orthorhombic BaZnTe2O7 in Ama2, at a pressure of 2.5 GPa
functional: DFT-r2SCAN
remark: without LO-TO splitting
highest Γ-point phonon frequency: 799 cm⁻¹

rhombohedral HgGa4As4S in R3m
functional: DFT-r2SCAN
cell parameter a: 4.024 Å
c lattice constant: 49.82 Å
density: 5.784 g/cm^3
mean nearest-neighbor separation: 2.431 Å

tetragonal RbK2CuSe2 in I4/mmm
functional: SCAN+rVV10
photon energy at which the absorption coefficient reaches 10 μm⁻¹: 3.407 eV
R(589 nm): 12.16 %
RI at 589 nm: 2.071
extinction coefficient at 589 nm: 0.013
RI at 193 nm: 1.580
extinction coefficient at 193 nm: 1.044

tetragonal Li2O in P42/mnm
functional: PET-MAD-S 1.6 (machine-learned potential)
atomic volume: 9.3 Å^3/atom
lab value: Li2O (Fm-3m): volume = 8.22 Å³/atom (diffraction)

Pd9AlIn2 in Immm, +0.8% biaxial strain in the (001) plane
functional: DFT-r2SCAN
remark: without LO-TO splitting
highest Γ-point phonon frequency: 245 cm⁻¹

tetragonal Sr4PbSe5 in I4/m
functional: DFT-PBEsol
remark: without LO-TO splitting
highest Γ-point phonon frequency: 149 cm⁻¹

monoclinic Ca2Co2BSi in C2/m
functional: DFT (LDA)
calculated E_gap: 0.00 eV

BaAg2GaGe in I-4m2
functional: DFT-PBEsol
average DOS within approximately ±0.2 eV of the Fermi level: 0.537 states/eV per atom
G_VRH: 20.33 GPa
isotropic Young's modulus in the Voigt–Reuss–Hill (VRH) scheme: 54.73 GPa
elastic constant C11: 99.10 GPa
elastic constant C12: 25.96 GPa
elastic constant C13: 50.93 GPa

rhombohedral NbTaC2 in R-3m
functional: r²SCAN-L
calculated E_gap: 0.00 eV

triclinic Sr6Al4AsP7 in P1
functional: DFT-PBEsol
formation enthalpy: -1.01 eV/atom

tetragonal FrGaO2 in I-42d, ε_biax = -3.6% in the (001) plane
functional: r²SCAN+D3(BJ)-ATM
calculated minimum vertical band gap: 3.692 eV

HfSn2S5Se in Cm, -3% uniaxial strain along [001]
functional: r²SCAN+D3(BJ)
lowest q = 0 optical phonon frequency ν_opt (minus sign if imaginary): 38.51 cm⁻¹

trigonal MgZnO2 in P3m1, ε_biax = -1% in the (0001) plane
functional: DFT-HSE06
calculated minimum vertical band gap: 3.342 eV
lab value: MgZnO2 (alloy, P63mc): band gap = 4.5 eV (film)

orthorhombic BaZnF4 in Cmcm
functional: DFT-r2SCAN
remark: without LO-TO splitting
highest Γ-point phonon frequency: 530 cm⁻¹

rhombohedral CaAu4Sb2 in R-3m
functional: DFT-HSE06
formation enthalpy: -0.32 eV/atom

KCuCl2 in R-3m, -1% biaxial strain in the (0001) plane
functional: DFT-HSE06
calculated minimum vertical band gap: 5.066 eV

cubic Ba2ZrTiO6 in Fm-3m, -1.5% uniaxial strain parallel to [111]
functional: DFT-r2SCAN
cell parameter a: 8.170 Å
density: 6.210 g/cm^3
mean nearest-neighbor separation: 2.170 Å
shortest Zr–neighbor distance in the first coordination shell: 2.103 Å
maximum first-shell bond length around zirconium: 2.103 Å
average transverse strain: 0.367 %

CsK2I3 in P-3m1
functional: vdW-DF
hole effective mass (harmonic mean over directions): 1.246 m₀

cubic LaSc3S4 in Pm-3m
functional: DFT-HSE06
remark: without LO-TO splitting
highest Γ-point phonon frequency: 386 cm⁻¹

half-Heusler LuNiSb in F-43m
functional: DFT-PBEsol
remark: without LO-TO splitting
highest Γ-point phonon frequency: 196 cm⁻¹

Ca5VO6 in C2/m
functional: vdW-DF-C09
remark: not the ground state
maximum local spin moment: 2.509 Bohr magnetons

hexagonal Sn2Se in P63/mmc
functional: DFT-HSE06
average DOS within approximately ±0.2 eV of the Fermi level: 0.373 states/eV per atom

tetragonal BaCa in P4/mmm
functional: BLYP
average DOS within approximately ±0.2 eV of the Fermi level: 1.486 states/eV per atom
mean Fermi speed: 2.757 10⁵ m/s
direction-averaged Drude plasma frequency: 2.656 eV
bare in-plane plasma frequency ωp,ab: 2.647 eV
bare c-axis plasma frequency ωp,c: 2.672 eV
directionally averaged resistivity–mean free path product: 20.62 10⁻¹⁶ Ω m²

monoclinic Rb2H2Se in C2/c
functional: DFT-r2SCAN
CBM effective mass: 0.70 m₀

monoclinic CdZn3W4O16 in P2
functional: DFT-r2SCAN
calculated minimum vertical band gap: 3.374 eV

tetragonal Cd2GeO4 in I-42m
functional: DFT-r2SCAN
CBM effective mass: 0.28 m₀
lab value: Cd2GeO4 (amorphous): electron mass = 0.33 m_e

tetragonal CdZnSn2As4 in I-4, at a pressure of 4.5 GPa
functional: DFT-r2SCAN
lowest q = 0 optical phonon frequency ν_opt (minus sign if imaginary): 45.01 cm⁻¹

monoclinic Ag2Cu3Al2 in C2/m, -1% uniaxial strain parallel to [001]
functional: DFT-HSE06
calculated E_gap: 0.00 eV

tetragonal Fe2Pd3Cu in P4/mmm
functional: EAM (force field)
bulk modulus K: 168 GPa

trigonal Be3Mg3S5Te in P3m1
functional: SCAN+rVV10
hole effective mass (harmonic mean over directions): 0.377 m₀

tetragonal MgCd4S3Te2 in I-4m2
functional: DFT-PBEsol
remark: doubtful
hole effective mass (harmonic mean over directions): 0.289 m₀

cubic Sc3SiC in Pm-3m
functional: DFT-PBEsol
remark: without LO-TO splitting
highest Γ-point phonon frequency: 572 cm⁻¹